Simulation summary

The (010) surface of K2SrTeI2 (space group Ibam) (against: InP) was studied in HSE06, as a correction to r²SCAN+rVV10 (remark: from the mean of two faces 0.4 eV apart), where its ionization energy I from DFT-HSE06 equals 4.84 eV and its HSE06 electron affinity equals 1.28 eV.
LaYAl2O6 (space group Pmn21) was studied in DFT (r2SCAN), where its net magnetization equals 0.00 μB/atom.
Within a fit to the RPA's screening (on r²SCAN's bands), triclinic Si₂As₂H₇ (space group No. 2) is found to have a screening wave vector of 1.12 Å⁻¹.
A (110)-oriented surface of cubic Hf₂IrZn (space group No. 225) was studied in DFT (r2SCAN), where its workfunction equals 4.12 eV.
Within r²SCAN+rVV10, chalcopyrite ZnGeAs₂ is found to have a mean atomic volume of 22.3 Å³ per atom. In the lab, it shows a volume of 22.40 Å³/atom (diffraction).
orthorhombic CdSb₂O₆ (space group No. 62) was studied in r²SCAN+rVV10, where its E_form equals -1.60 eV per atom.
tetragonal Ti₂Si₂AsTe (space group No. 99) was studied in DFT (r2SCAN), where its E_form equals -0.65 eV per atom.
Within DFT (r2SCAN), orthorhombic ZrFeCo (space group No. 74) is found to have a theoretical density of 7.89 g/cm3, an energy above the lowest-energy combination of other phases of 47 meV atom⁻¹, an atomisation energy per atom of 5.24 eV per atom and a DOS at EF of 0.73 per eV per atom.